DFT results

| Compound | Symmetry | Functional | Volume [Å³ per atom] | observed |
|---|---|---|---|---|
| C13H11Cl2N2Sb | P21/m, monoclinic | r²SCAN+rVV10 | 11 | - |
| Sc11Mg9Co4 | Cmmm | r²SCAN | 21 | - |
| PSeBr | P21/c, monoclinic | r²SCAN+rVV10 | 28 | - |
| C12H9BrO | Cc, monoclinic | r²SCAN+rVV10 | 11 | volume 11.15 Å³/atom (150 K, diffraction) |
| LaScMg6 | P4/mmm, tetragonal | r²SCAN | 25 | - |
| K2MgSnPo4 | I-42m, tetragonal | r²SCAN+rVV10 | 36 | - |
| K4CrO4(NO3)2 | P21/c, monoclinic | r²SCAN | 15 | volume 15.70 Å³/atom (293 K, diffraction) |
| Sr2ZrOsO6 | C2/m, monoclinic | r²SCAN | 13 | - |
| B2 PdCu | - | r²SCAN | 13 | volume 13.34 Å³/atom (diffraction) |
| Rb6ZnCl8 | R-3, rhombohedral | r²SCAN+rVV10 | 31 | - |
| AgPd(SO4)2 | P-1 | r²SCAN | 12 | - |
| La3ZrAs4 | Cmmm, orthorhombic | r²SCAN+rVV10 | 27 | - |